First-principles data

When hafnium platinum nickel silicide (Hf2PtNiSi4) [Pm] (+1.5% biaxial strain in the (001) plane) is calculated with PBEsol, the calculated band gap is 0.00 eV. When ScHfNO2 [I2_12_12_1] (-1% biaxial strain in the (001) plane) is calculated with sX-LDA, the calculated smallest direct gap is 3.770 eV. When magnesium silver zinc selenide (MgAgZn2Se4) [P1] is calculated with SevenNet-l3i5 (machine-learned potential), the volume is 25.2 Å³ per atom. We ran PET-OMat-S (machine-learned potential) on intermetallic Co3Ni3Pt2 [R3m] and found that its formation energy is 0.07 eV per atom. We ran PBEsol on Ca2LaRuO6 [P-1] (remark: doubtful: differences from other cells or methods may come from unequal k-meshes, smearings or other settings) and found that its largest spin moment on one atom is 1.502 μB. When TaMoSSe3 [P3m1] is calculated with HSE06, the calculated band gap is 0.00 eV. When S [P21/c] (-3.6% uniaxial strain along [001]) is calculated with rev-vdW-DF2, the mean electron effective mass is 0.76 electron masses. When intermetallic Lu5TiZn6 [Immm] (on the lattice of Y5TiZn6) is calculated with PBEsol, the net magnetic moment is 0.08 μB per atom. We ran LDA on TiPt2SSe5 [P3m1] (+2% biaxial strain in the (0001) plane) and found that its density of states within about 0.2 eV of the Fermi level is 0.263 states/eV per atom. When intermetallic Au2Pb [Fd-3m] (-1.5% biaxial strain in the (001) plane, other dimensions held) is calculated with PET-OMat-S (machine-learned potential), the lowest optical phonon at the zone centre (negative if imaginary) is -26.36 cm⁻¹. We ran HSE06 on rubidium lithium cobalt selenide (RbLiCoSe2) [I-4m2] (on the lattice of RbLiCdSe2) and found that its net magnetic moment is 0.60 μB per atom. When Cs2KVCl6 [Fm-3m] is calculated with PBEsol+SOC, the largest spin moment on one atom is 1.848 μB and the largest orbital moment on one atom, in size is 0.107 μB. When CsNaTeSe [P3m1] is calculated with PBEsol, the mean electron effective mass is 0.36 electron masses. We ran r²SCAN on intermetallic YTiCu6 [Pmm2] and found that its volume is 14.3 Å³ per atom. We ran WC on Hf2Al [Cmcm] and found that its calculated band gap is 0.00 eV. We ran LDA on SnMoS2Se2 [P-3m1] and found that its volume is 20.2 Å³ per atom. We ran SOGGA on intermetallic ZrRhAl5 [P4/mmm] and found that its formation energy is -0.61 eV per atom. We ran AM05 on NaPbMnH6 [F-43m] and found that its net magnetic moment is 0.22 μB per atom. We ran HSE06+D3 on In5Ga3Se7S [P3m1] (at 2 GPa) and found that its calculated band gap is 1.30 eV. We ran HSEsol on strontium copper manganese germanide (SrCuMnGe2) [I-4m2] (+3% uniaxial strain along [001], other dimensions held) and found that its density of states within about 0.2 eV of the Fermi level is 0.227 states/eV per atom, its spin polarisation near the Fermi level is 24.31 % and its largest spin moment on one atom is 4.233 μB. When intermetallic Pt6Cu2Zn [Fmmm] (on the lattice of Au6Cu2Zn) is calculated with r²SCAN, the mean distance to the nearest neighbour is 2.700 Å and the mean distance from the Pt site to its 12 nearest neighbours is 2.841 Å. When intermetallic Ta4AlSn [I422] is calculated with vdW-DF3-opt2, the density of states within about 0.2 eV of the Fermi level is 0.727 states/eV per atom. We ran r²SCAN+rVV10 on β-tin(II) selenide (+3% biaxial strain in the (001) plane, other dimensions held) and found that its calculated smallest direct gap is 0.721 eV. As measured, unstrained SnSe (orthorhombic layered, Pnma) has a smallest direct gap of 1.06 eV (single crystal, 300 K, spectroscopic ellipsometry). We ran PBEsol+SOC on L10 FeNi and found that its net magnetic moment is 1.60 μB per atom. In experiments on FeNi (alloy, Fm-3m), the saturation moment per atom is 1.64 μB (magnetic induction).